Simulation summary

Formula, Space group, Functional, Bulk modulus [GPa], experimental value
Nb2WMo, Fm-3m, r²SCAN, 235, -
Mn₄GaAl₅, "P4/mmm, no. 123", r²SCAN, 108, -
Sr₂AuBi, "Fm3̄m, no. 225", r²SCAN+rVV10, 41, -
CuInSeS, I212121, r²SCAN, 67, -
La₂CoO₄, "P4₂/ncm, no. 138", r²SCAN, 132, -
NiHfF₆, "R3̄, no. 148", r²SCAN, 15, -
AgZn7, Fm-3m, r²SCAN, 92, -
Ba₇Au₅, "C2/m, no. 12", r²SCAN, 23, -
Ba₂CaC₆O₆N₆, "R3̄, no. 148", r²SCAN, 59, -
Mg₂Ni₂Sn, "P3̄m1, no. 164", r²SCAN+rVV10, 90, -
Zr₅Pb₃Sn, "P6₃/mcm, no. 193", r²SCAN, 104, -
ScZr₂Sb, "I4̄, no. 82", r²SCAN, 93, -
CsTbCdSe₃, "Cmcm, no. 63", r²SCAN, 25, -
La₃Lu₂Ga₃O₁₂ garnet, -, r²SCAN, 145, -
wurtzite boron phosphide, -, r²SCAN, 170, "BP (zinc blende, F-43m): bulk modulus = 173 GPa (elastic measurements)"
Ni2GeO4, Fd-3m, r²SCAN+U, 208, bulk modulus = 203 GPa
Fe₃GaSi₂, "P4/mmm, no. 123", r²SCAN, 249, -
NbCuSi2, P4/nmm, r²SCAN, 173, -
enargite-type copper selenophosphate, -, r²SCAN+rVV10, 76, -
WFe₂, "P6₃/mmc, no. 194", r²SCAN, 228, -
Ca5(BO3)3F, Cm, r²SCAN+rVV10, 99, -
Cu2ZnGeTeSe3, Cm, r²SCAN, 64, -
Co₅Al₆, "Immm, no. 71", r²SCAN, 152, -
LaMg₂Bi₂, "P3̄m1, no. 164", r²SCAN+rVV10, 47, -